First-principles data

r²SCAN50 gives In6NP4As (P3m1) a volume per atom of 23.5 Å³ per atom.
r²SCAN+D4 gives NaLi2AgI4 (I-42m) (-4.5% uniaxial strain along [110]) a volume per atom of 35.1 Å³ per atom.
LDA gives Ba2SrInC (P4/mmm) a density of states within about 0.2 eV of the Fermi energy of 1.679 states/eV per atom.
PBEsol gives orthorhombic WP2 (+2% biaxial strain in the (001) plane) a minimum optical phonon frequency ω_min at the Γ point (imaginary modes negative) of 155.8 cm^-1.
PBEsol gives CuAl2-type AgIn2 a phonon-limited basal-plane resistivity at room temperature of 9.484 micro-ohm cm, a phonon-limited resistivity along the c axis at room temperature of 10.68 micro-ohm cm, a dimensionless electron–phonon coupling λel-ph of 0.600 and an electron mean free path λ (300 K) of 10.32 nm.
r²SCAN+rVV10 predicts that SnPtS3Se (Cm) has a calculated minimum direct band gap of 1.336 eV.
PBEsol predicts that MgMoN2 (P63/mmc) (+3% biaxial strain in the (10-10) plane) has a static relative permittivity of 16.9.
HSE06 gives CoPd2Ni (P4/mmm) (remark: doubtful: it relaxed to a cell whose proportions differ from the given one's by over 8%) a net magnetization of 0.96 Bohr magnetons per atom.
PBEsol gives Ca2AlTaO6 (Fm-3m) a formation energy of -3.11 eV atom⁻¹.
SG4 predicts that Sb2AlNAs2 (P3m1) has a formation energy of 0.32 eV atom⁻¹.
PBEsol predicts that CaZn3O4 (P-4m2) has a Debye temperature (elastic) of 320.8 K.
PBEsol gives A15 Ta a volume per atom of 18.1 Å³ per atom. Measurements on Ta (P-421m) find a volume of 18.41 Å³/atom (diffraction).
PBEsol predicts that Sc2LiGa3 (P3m1) has a formation energy of -0.52 eV atom⁻¹.
PBEsol predicts that CaAgZnSi2 (I-4m2) has a formation energy of -0.36 eV atom⁻¹.
r2SCAN gives K2Li2ZrSe4 (C222) a static relative permittivity of 11.3.
r²SCAN+SOC gives ZrAuIn (P-6m2) a calculated band-gap energy of 0.00 eV.
r²SCAN+D4 predicts that Mg2Hg2ZnS5 (R3m) has a volume per atom of 23.1 Å³ per atom.
PET-MAD-S 1.6+D3(BJ) (machine-learned potential) gives InScN2 (I-42d) (remark: without LO-TO splitting) a highest-frequency Γ mode without LO–TO splitting of 605 cm^-1.
PET-OMAD-S (machine-learned potential) gives Ti2GaGe3 (Amm2) (+1.6% biaxial strain in the (001) plane) an energy relative to the unstrained structure of 6.466 meV atom⁻¹ and a mean biaxial stress (tension positive) of 4.026 GPa.
optPBE-vdW gives Ta2VRh (P4/mmm) a formation energy of -0.30 eV atom⁻¹.
MACE-MPA-0 (machine-learned potential) predicts that NbRuAl2 (P4/mmm) has a formation energy of -0.50 eV atom⁻¹.
vdW-DF3-opt1 predicts that Hf10ZnCd (I4/mmm) has a formation energy of -0.02 eV atom⁻¹.
SG4 gives Al2GeS (I-42d) (-1.5% biaxial strain in the (110) plane, other dimensions held) an energy relative to the unstrained structure of 5.323 meV atom⁻¹ and a mean biaxial stress (tension positive) of -2.615 GPa.
optPBE-vdW gives Nb2Ta2CN3 (P3m1) a calculated band-gap energy of 0.00 eV.
GFN1-xTB (tight binding) gives InAl5As3P3 (P3m1) a minimum optical phonon frequency ω_min at the Γ point (imaginary modes negative) of 10.04 cm^-1.
PBEsol gives LuLiSTe (R-3m) a formation energy of -1.49 eV atom⁻¹.
HISS predicts that Li2RhIn (F-43m) (on the lattice of Li2AgIn) has a density of states within about 0.2 eV of the Fermi energy of 0.328 states/eV per atom and an average Fermi velocity of 8.467 10⁵ m/s.
DD-RSH-CAM predicts that GaAlNAs (Cc) (on the lattice of GaAlNP) has a calculated minimum direct band gap of 2.253 eV.
r²SCAN+rVV10 gives CdI2-type HfS2 a volume per atom of 22.3 Å³ per atom.
r2SCAN gives TiSi4C5 (R3m) (remark: without LO-TO splitting) a highest-frequency Γ mode without LO–TO splitting of 903 cm^-1.
HSE12 gives NbTaMo4 (Cmm2) a density of states within about 0.2 eV of the Fermi energy of 0.381 states/eV per atom.
LDA predicts that orthorhombic ZrMo2O8 has a calculated minimum direct band gap of 3.246 eV.